Formula & Symmetry & Theory & Remark & Result & experiment \\
\hline
Sr₂Fe₂F₁₀·H₂O & #64 & HSE & - & largest unsigned sphere-projected magnetic moment among iron sites 4.11 Bohr magnetons; largest unsigned sphere-projected magnetic moment among fluorine sites 0.10 Bohr magnetons & - \\
Sr₃Ca₃TiS₈ & #166 & r2SCAN+rVV10 shifted to the HSE06 gap & - & calculated offset of the absorption onset above the band gap 0.03 eV; direct-transition absorption onset at α = 10 × 10⁴ cm⁻¹ 2.84 eV; optical absorption coefficient for vertical transitions at a wavelength of 589 nm 0.00 per μm; photovoltaic efficiency limit of a 0.5 μm film from direct optical transitions 10.8 % & - \\
In2GaTe4 & I-42m & r2SCAN+rVV10 & elastically unstable & volumetric mass density 5.56 g/cm3 & - \\
BaIn₅ & #191 & r²SCAN & - & L* 89; CIELAB red-green coordinate a* -1; b* coordinate in CIELAB colour space 1; C* (CIELAB color) 1 & - \\
NbVIr₂ & #123 & r²SCAN & metallic, and in good metals electrons carry most of the heat & bulk/shear modulus ratio 2.11; P-wave velocity V_P 5.56 km/s; transverse sound velocity 3.00 km/s; Debye sound velocity v_D 3.35 km/s; Debye temperature (Θ_D) 406 K; theoretical minimum κ_L 1.1 W m⁻¹ K⁻¹ & - \\
Sr2Ag3Ga & Pmm2 & r²SCAN & - & ratio of absorption cross-section to particle volume for a small sphere suspended in water at wavelengths of 400 to 700 nm 31 μm²/μm³; ratio of absorption cross-section to particle volume for a small sphere suspended in water at wavelengths of 700 to 1350 nm 9.1 μm²/μm³ & - \\
SrGe₂F₁₁ & #46 & r²SCAN & - & average QTAIM charge of Sr 1.80 e; average QTAIM charge of Ge 2.80 e; average QTAIM charge of F -0.67 e & - \\
Eu₂Zn₂P₃ & #12 & r²SCAN & - & cell volume per atom 20.7 Å³/atom & volume 21.38 Å³/atom (200 K, diffraction) \\
Ca₂Sb & #129 & r2SCAN+rVV10 & - & net magnetization 0.33 μB/atom & - \\
CaMg₅Sb₄ & #164 & GW (G₀W₀@r2SCAN) & - & calculated minimum direct energy gap 2.21 eV; renormalisation factor Z at the valence-band maximum 0.77; quasiparticle weight at the conduction band minimum 0.78; calculated E_g (with SOC) 1.04 eV; calculated smallest direct gap including spin–orbit coupling (SOC) 2.16 eV & - \\
CsHg₂MnCl₈ & #2 & r2SCAN+U+rVV10 & - & formation energy from the elements -1.18 eV atom⁻¹ & - \\
HgAt3 & C2 & r2SCAN+rVV10 & - & nearest-neighbour Hg–At distance 2.90 Å; nearest-neighbour At–At distance 3.10 Å & - \\
GaAl₅ & #65 & r²SCAN & - & second-order elastic constant C11 127 GPa; second-order elastic constant C12 68.7 GPa; second-order elastic constant C13 66.7 GPa; second-order elastic constant C22 124 GPa; second-order elastic constant C23 72.6 GPa; second-order elastic constant C33 116 GPa & - \\
Y6Si2TeS3 & C2/m & r²SCAN & - & unscreened plasma energy of the conduction electrons 3.53 eV; minimum unscreened ħω_p over polarizations 2.80 eV; ħω of the lowest plasmon 16.39 eV; solar absorptance of an opaque sample 61 %; visible light transmission (VLT) through a 10 nm film 48 %; hyperbolic spectral bandwidth Δ(ħω) 0.00 eV & - \\
V2Ir3Al & P4/mmm & r²SCAN & - & average QTAIM charge of V 1.26 e; average QTAIM charge of Ir -1.58 e; average QTAIM charge of Al 2.24 e & - \\
SnPO₄ & #14 & r²SCAN & - & electron effective mass m* 1.60 m_e & - \\
CaZrAs₂ & #166 & r²SCAN & - & ε_1 at 633 nm 0.36; imaginary part of the dielectric function at 633 nm 15 & - \\
elpasolite Cs₂LiLaCl₆ & - & r2SCAN+rVV10 & - & cell volume per atom 29.9 Å³/atom & - \\
Nb₇S₈ & #156 & r²SCAN & - & Nb 4d PDOS at E_F (states/eV/Nb atom) 0.95; S 3p PDOS at E_F (states/eV/S atom) 0.15 & - \\
Ti₆CN & #12 & r²SCAN & - & plasma frequency 3.21 eV; √⟨v_F²⟩ 2.92 ×10⁵ m/s; λ × ρ_0 14.6 ×10⁻¹⁶ Ω m²; smallest intraband plasma frequency 2.79 eV; maximum plasma energy ħω_p 3.93 eV; figure of merit ρλ along the optimal transport axis 9.95 ×10⁻¹⁶ Ω m² & - \\
SrRh3BAs & Cmcm & r²SCAN & - & L* 76; CIELAB red-green coordinate a* -2; b* coordinate in CIELAB colour space 6; C* (CIELAB color) 7 & - \\
BaMn3Ge2 & P63/mmc & r²SCAN & - & R(450 nm) 36 %; R(550 nm) 40 %; R(633 nm) 37 %; R(650 nm) 38 % & - \\
Tl₂AgF₈ & #12 & r²SCAN & - & calculated E_gap 0.86 eV & - \\
Li2CuP & P63/mmc & r²SCAN & - & R(450 nm) 37 %; R(550 nm) 31 %; R(633 nm) 29 %; R(650 nm) 29 % & - \\
MnPa₆Br₁₅ & #229 & r2SCAN+U+rVV10 & - & formation energy from the elements -1.34 eV atom⁻¹ & - \\
YMgFe₄ & #216 & r²SCAN & - & plasma frequency 3.52 eV; √⟨v_F²⟩ 3.89 ×10⁵ m/s; λ × ρ_0 19.8 ×10⁻¹⁶ Ω m²; spin polarization P of the electric current 69 % & - \\
Rb2KCdBr5 & I4/mcm & HSE & - & calculated E_gap 4.06 eV & - \\
CoTeO₃ & #62 & r2SCAN+U & - & calculated minimum direct energy gap 2.84 eV; calculated E_g (with SOC) 2.79 eV & - \\
Na₁₄Mg₂S₉ & #147 & r²SCAN & - & E_hull 0.0 meV atom⁻¹; atomization energy per atom 3.15 eV atom⁻¹; volumetric mass density 1.85 g/cm3 & - \\
Ca₂Pt₃Si & #194 & r²SCAN & - & density of states at the Fermi level with spin-orbit coupling 0.47 per eV per atom; cohesive energy including spin-orbit coupling 5.05 eV atom⁻¹ & - \\
Ca₂Ag₂Si & #71 & r²SCAN & - & nearest-neighbour Ag–Si distance 2.67 Å; nearest-neighbour Ca–Ag distance 3.09 Å & - \\
Zn4As2Se & Cmcm & r²SCAN & - & average Bader volume per Zn atom 15.9 Å3; average Bader volume per As atom 27.4 Å3; average Bader volume per Se atom 29.5 Å3 & - \\